Calculated properties

Q: What does r2SCAN meta-GGA give for In5GeS4 [I4/m, No. 87] (on the lattice of Sc5GeS4)?
A: The near-Fermi-level density of states (DOS, window half-width ≈ 0.2 eV) is 0.223 states/eV per atom.

Experiment gives Sr2CrO4 (Pna21) a volume of 14.80 Å³/atom (diffraction).
Q: What does GGA-PBEsol give for alpha-Sr2CrO4 [I4/mmm] (spins 120° spiral)?
A: The V/N is 12.5 Å^3/atom.

Task: estimate the HSE06 hybrid DFT result for Zn5SrTe6 [C2/m, No. 12].
Answer: calculated band gap 1.04 eV

Q: What does r²SCAN+rVV10 give for AgCo6Ni [P4/mmm, No. 123] (at 9 GPa)?
A: The total magnetic moment per atom is 1.49 Bohr magnetons per atom.